First-principles data

CuPt-ordered InP0.5As0.5 (No. 160) / DFT (PBEsol) / mean atomic volume 26.8 Å³ per atom
α-Ga4GeO8 / MACE-MPA-0 (machine-learned potential) / mean atomic volume 11.3 Å³ per atom [measured: volume = 10.84 Å³/atom (diffraction)]
B2 RbBr / PBE+D3(BJ) / mean atomic volume 34.7 Å³ per atom [measured: RbBr (Fm-3m): volume = 40.65 Å³/atom (diffraction)]
rhombohedral NaBS2 (No. 160) / DFT (PBE) / mean atomic volume 18.0 Å³ per atom [measured: NaBS2 (R-3c): volume = 20.65 Å³/atom (diffraction)]
tetragonal Ti2CN (No. 123), at 2 GPa / DFT (PBEsol) / mean atomic volume 9.5 Å³ per atom
In3Al5P8 (Cm) / GFN1-xTB (tight binding) / mean atomic volume 23.2 Å³ per atom
rhombohedral CSi7 (No. 160) / PET-OMat-S (machine-learned potential) / mean atomic volume 17.8 Å³ per atom
orthorhombic BiVTe4 (No. 31) / PBE+D3(BJ) / mean atomic volume 28.6 Å³ per atom